formula & space group & theory & remark & result & experimental value \\
\hline
Mo3LaBa3O12 & P-1 & r2SCAN+U & - & largest atomic magnetic moment 1.60 μ_B; energy of the lowest non-ferromagnetic order relative to the ferromagnetic state -28 meV per magnetic atom & - \\
Ni2Ca & P6/mmm & r²SCAN & - & largest atomic magnetic moment 0.36 μ_B; magnetic polarization J 0.00 T; absolute value of the spin polarization at EF 0.00 % & - \\
Cu2Ag3F9 & R-3c & r²SCAN & the magnetic order is undecided & largest atomic magnetic moment 1.11 μ_B; magnetic polarization J 0.28 T; energy of the lowest non-ferromagnetic order relative to the ferromagnetic state 0.0 meV per magnetic atom & - \\
InHgSc & P6_3/mmc & r²SCAN & the magnetic order is undecided & largest atomic magnetic moment 0.30 μ_B; magnetic polarization J 0.00 T; absolute value of the spin polarization at EF 0.00 %; energy of the lowest non-ferromagnetic order relative to the ferromagnetic state -1.5 meV per magnetic atom & - \\
iron(III) oxybromide & Pca2_1 & r2SCAN+U & - & largest atomic magnetic moment 3.71 μ_B; magnetic polarization J 0.00 T; energy of the lowest non-ferromagnetic order relative to the ferromagnetic state -189 meV per magnetic atom & - \\
TiLaAs2 & P2/m & r2SCAN+rVV10 & the magnetic order is undecided & largest atomic magnetic moment 0.35 μ_B; magnetic polarization J 0.03 T; absolute value of the spin polarization at EF 40 %; energy of the lowest non-ferromagnetic order relative to the ferromagnetic state 0.0 meV per magnetic atom & - \\
Sn3CrP4 & P2/c & r2SCAN+rVV10 & - & largest atomic magnetic moment 2.81 μ_B; magnetic polarization J 0.00 T; absolute value of the spin polarization at EF 0.00 %; energy of the lowest non-ferromagnetic order relative to the ferromagnetic state -39.1 meV per magnetic atom & - \\
WCrTc2 & Fm-3m & r²SCAN & - & largest atomic magnetic moment 2.40 μ_B; magnetic polarization J 0.00 T; absolute value of the spin polarization at EF 0.00 %; energy of the lowest non-ferromagnetic order relative to the ferromagnetic state -37 meV per magnetic atom & - \\
CuRu & Pmma & r²SCAN & the magnetic order is undecided & largest atomic magnetic moment 0.30 μ_B; magnetic polarization J 0.00 T; absolute value of the spin polarization at EF 0.00 %; energy of the lowest non-ferromagnetic order relative to the ferromagnetic state -2 meV per magnetic atom & - \\
MoEu2O4 & Pbca & r2SCAN+U & the magnetic order is undecided & largest atomic magnetic moment 6.35 μ_B; magnetic polarization J 0.00 T; absolute value of the spin polarization at EF 0.00 %; energy of the lowest non-ferromagnetic order relative to the ferromagnetic state -36 meV per magnetic atom & - \\
BaMnCu2Ge & P4/nmm & r²SCAN & - & largest atomic magnetic moment 3.98 μ_B; magnetic polarization J 0.00 T; absolute value of the spin polarization at EF 0.00 %; energy of the lowest non-ferromagnetic order relative to the ferromagnetic state -168 meV per magnetic atom & - \\
NiY3O6 & R-3 & r2SCAN+U & the magnetic order is undecided & largest atomic magnetic moment 1.73 μ_B; magnetic polarization J 0.09 T; energy of the lowest non-ferromagnetic order relative to the ferromagnetic state 0.0 meV per magnetic atom & - \\
GaFe3O6 & R3 & r2SCAN+U & - & largest atomic magnetic moment 3.93 μ_B; magnetic polarization J 0.58 T; energy of the lowest non-ferromagnetic order relative to the ferromagnetic state -166 meV per magnetic atom & - \\
potassium ferrite & Pna2_1 & r2SCAN+U & - & largest atomic magnetic moment 3.70 μ_B; magnetic polarization J 0.00 T; energy of the lowest non-ferromagnetic order relative to the ferromagnetic state -297 meV per magnetic atom & KFeO2 (Pbca): ordered moment 3.91 μB (for Fe, neutron powder diffraction) \\
IrLuO4 & C2/m & r²SCAN & - & largest atomic magnetic moment 0.66 μ_B; magnetic polarization J 0.00 T; energy of the lowest non-ferromagnetic order relative to the ferromagnetic state -25 meV per magnetic atom & - \\
BiMnO3 & P21/c & r2SCAN+U & - & largest atomic magnetic moment 3.99 μ_B; magnetic polarization J 0.76 T; energy of the lowest non-ferromagnetic order relative to the ferromagnetic state 16 meV per magnetic atom & BiMnO3 (monoclinic perovskite, C2): ordered moment 3.2 μB (for Mn, 20 K, neutron powder diffraction); BiMnO3 (monoclinic perovskite, C2/c): saturation moment per atom 0.72 μB \\
Ni2TeS2 & P-1 & r2SCAN+rVV10 & - & largest atomic magnetic moment 0.32 μ_B; magnetic polarization J 0.01 T; absolute value of the spin polarization at EF 22 % & - \\
Pt5Fe3 & Ibam & r²SCAN & - & largest atomic magnetic moment 3.41 μ_B; magnetic polarization J 1.19 T; absolute value of the spin polarization at EF 46 %; energy of the lowest non-ferromagnetic order relative to the ferromagnetic state 83 meV per magnetic atom & - \\
Cr2Ge & P-3m1 & r²SCAN & - & largest atomic magnetic moment 3.23 μ_B; magnetic polarization J 0.00 T; absolute value of the spin polarization at EF 0.00 %; energy of the lowest non-ferromagnetic order relative to the ferromagnetic state -426 meV per magnetic atom & - \\
Sn3Mn5Zr2 & P4mm & r²SCAN & - & largest atomic magnetic moment 4.00 μ_B; magnetic polarization J 0.69 T; absolute value of the spin polarization at EF 17 %; energy of the lowest non-ferromagnetic order relative to the ferromagnetic state -94 meV per magnetic atom & - \\
ferric sulfide & Cc & r²SCAN & - & largest atomic magnetic moment 3.35 μ_B; magnetic polarization J 0.00 T; energy of the lowest non-ferromagnetic order relative to the ferromagnetic state -554.6 meV per magnetic atom & - \\
NiCo4La & P-6m2 & r²SCAN & - & largest atomic magnetic moment 1.82 μ_B; magnetic polarization J 0.88 T; absolute value of the spin polarization at EF 61 %; energy of the lowest non-ferromagnetic order relative to the ferromagnetic state 37 meV per magnetic atom & - \\
PtPd3Mn4 & I4/mmm & r²SCAN & - & largest atomic magnetic moment 4.10 μ_B; magnetic polarization J 0.00 T; absolute value of the spin polarization at EF 0.00 %; energy of the lowest non-ferromagnetic order relative to the ferromagnetic state -168 meV per magnetic atom & - \\
BiCa2SrN3 & C2/m & HSE06 & - & largest atomic magnetic moment 0.27 μ_B; magnetic polarization J 0.00 T & - \\